Computed values

compound & symmetry & case & method & remark & result & experimental value \\
\hline
Re$_6$CdGeC$_2$ & P4/mmm & - & MS2 & - & calculated band gap E$_g$ 0.00 eV & - \\
6H-ZnS & P6$_3$mc & - & GGA-PBE & - & frequency of the lowest Γ-point optical mode (negative values denote imaginary frequencies) 42.02 cm-1; ε$_∞$ (isotropic average) 5.928 & ZnS (phase not stated): electronic permittivity 5.2 \\
Au4Li & R-3m & - & GGA-PBE & - & volume 17.2 Å^3/atom & - \\
ZrSi$_2$O$_6$ & C222 & - & GGA-PBEsol & - & ΔH$_f$ -2.98 eV/atom & - \\
Fe$_3$Si & Pm$\bar{3}$m & - & GGA-PBEsol & - & magnetic moment 1.51 μB/atom & Fe3Si (Fm-3m): net moment 1.2 μB/atom (roughly) \\
4H-ZnSe & - & (0001) in-plane biaxial strain of +3.6% & GGA-PBEsol & - & E$_{strain}$ 21.60 meV atom⁻¹; average in-plane stress (σ$_{xx}$ + σ$_{yy}$)/2 (tensile > 0) 4.202 GPa & - \\
K$_2$CuBiBr$_6$ & Fm$\bar{3}$m & at 1 gigapascals & GGA-PBE & - & frequency of the lowest Γ-point optical mode (negative values denote imaginary frequencies) -42.57 cm-1 & - \\
CaCd$_2$P$_2$ & P$\bar{3}$m1 & (0001) in-plane biaxial strain of -1% & GGA-PBEsol & - & ε$_{zz}$ (z normal to the (0001) plane) 0.715 % & - \\
B$_4$N$_3$P & Cm & shear strain of +1.2% between the [010] and [100] directions & MACE-MPA-0 (machine-learned potential) & - & E$_{strain}$ 0.431 meV atom⁻¹; tangential stress 1.536 GPa & - \\
alpha-PbO2-type TiO$_2$ & - & uniaxial strain ε = +1% along [010] & GGA-PBEsol & - & maximum first-shell bond length around oxygen 2.095 angstrom; average Poisson strain -0.306 % & - \\
spinel Co$_3$O$_4$ & - & (111) in-plane biaxial strain of -1.5% & SevenNet-l3i5 (machine-learned potential) & not the ground state & E$_{strain}$ 3.586 meV atom⁻¹; average in-plane stress (σ$_{xx}$ + σ$_{yy}$)/2 (tensile > 0) -3.989 GPa & - \\
CrOsO6 & P4/mbm & - & GGA-PBEsol & - & density of states within about 0.4 eV of the Fermi energy 0.459 states/eV per atom & - \\
ordered Ba$_{0.5}$Ca$_{0.5}$Mg$_2$As$_2$ & P2/m & (001) in-plane biaxial strain of -0.8% & HSE06@PBE & - & calculated minimum direct energy gap 1.831 eV & - \\
In6Se5S & - & sheet & MS2 & - & valence band maximum below the vacuum level 6.15 eV & - \\
TiMoN$_2$ & Cc & - & PET-OMat-S (machine-learned potential) & - & volume 10.0 Å^3/atom & - \\
In$_2$GeHfO$_7$ & Cm & - & MACE-MPA-0 (machine-learned potential) & without LO-TO splitting & top zone-centre optical mode 867 cm-1 & - \\
Nb2O3Se & P3m1 & -3% biaxial strain in the (0001) plane & PBE+D3(BJ) & - & density of states within about 0.2 eV of the Fermi energy 1.114 states/eV per atom; E$_{strain}$ 34.17 meV atom⁻¹; average in-plane stress (σ$_{xx}$ + σ$_{yy}$)/2 (tensile > 0) -12.40 GPa & - \\
Co$_2$Pd & Immm & +3% biaxial (001) strain at constant perpendicular cell length & GGA-PBEsol & - & nearest-neighbor distance averaged over all atoms 2.536 angstrom; shortest bond length from Pd to its first coordination sphere 2.560 angstrom; maximum first-shell bond length around palladium 2.667 angstrom & - \\
CaZnO$_2$ & R$\bar{3}$m & - & GGA-PBEsol & - & average electron effective mass 0.33 m_0 & - \\
PtCu & R$\bar{3}$m & - & GGA-PBE & - & density of states within about 0.2 eV of the Fermi energy 0.563 states/eV per atom; average electron speed at the Fermi level 6.017 10⁵ m/s; polarization-averaged intraband plasma energy 6.762 eV; Drude ħω_p (ab-plane component) 7.356 eV; intraband plasma energy for polarisation parallel to the c axis 5.383 eV; direction-averaged ρλ 8.244 10⁻¹⁶ Ω m² & - \\
VHfCN & P4/mmm & +1% biaxial strain in the (001) plane & GGA-PBE & - & ε$_{zz}$ (z normal to the (001) plane) -0.311 % & - \\
ordered In$_{0.5}$Al$_{0.5}$P$_{0.5}$As$_{0.5}$ & Pmm2 & +2% strain along the [100] axis, no transverse cell relaxation & GGA-PBE & - & average electron effective mass 0.10 m_0 & - \\
stannite Cu$_2$CdSnSe$_4$ & I$\bar{4}$2m & - & PET-OMat-S+D3(BJ) (machine-learned potential) & - & frequency of the lowest Γ-point optical mode (negative values denote imaginary frequencies) 37.35 cm-1 & - \\
GaB$_3$N$_2$P$_2$ & P3m1 & - & HSE06@PBE & - & calculated band gap E$_g$ 1.48 eV & - \\
1T-HfSe$_2$ & P$\bar{3}$m1 & uniaxial strain ε = -0.5% along [11$\bar{2}$0] & PET-OMat-S+D3(BJ) (machine-learned potential) & - & frequency of the lowest Γ-point optical mode (negative values denote imaginary frequencies) 87.25 cm-1 & - \\
PbGe$_{11}$ & P3m1 & - & GFN1-xTB (tight binding) & - & elastic stiffness constant C$_{33}$ 114.2 GPa; elastic stiffness constant C$_{44}$ 23.10 GPa; Poisson's ratio (Hill) 0.327; polycrystalline longitudinal sound velocity 4.233 km/s; polycrystalline transverse sound velocity 2.146 km/s; Θ$_D$ (elastic) 243.2 K & - \\
ZnSiS$_3$ & Cc & +3% strain along the [001] axis, no transverse cell relaxation & PBE0@PBE & - & calculated band gap E$_g$ 4.33 eV & - \\
WC-type ZrS & P-6m2 & - & GGA-PBEsol & - & arithmetic mean of the Voigt and Reuss shear moduli 94.55 GPa; Young's modulus E in the Hill approximation 235.4 GPa; elastic stiffness constant C$_{11}$ 230.0 GPa; elastic stiffness constant C$_{12}$ 98.01 GPa; elastic stiffness constant C$_{13}$ 110.6 GPa; elastic stiffness constant C$_{33}$ 301.5 GPa & - \\
Ni2In-type MnNiGe & - & - & SevenNet-l3i5 (machine-learned potential) & - & volume 12.5 Å^3/atom & - \\
ZrBeSi & P6$_3$/mmc & (11$\bar{2}$0) in-plane biaxial strain of -2% & PET-MAD-S 1.6 (machine-learned potential) & - & frequency of the lowest Γ-point optical mode (negative values denote imaginary frequencies) 187.6 cm-1 & - \\
LiMn$_2$N$_2$F$_2$ & Cm & (001) in-plane biaxial strain of -0.5% & PBE+U & not the ground state & magnetic moment 1.00 μB/atom & - \\
PtCoCu$_2$ & R3m & - & SevenNet-l3i5 (machine-learned potential) & - & frequency of the lowest Γ-point optical mode (negative values denote imaginary frequencies) 59.39 cm-1 & - \\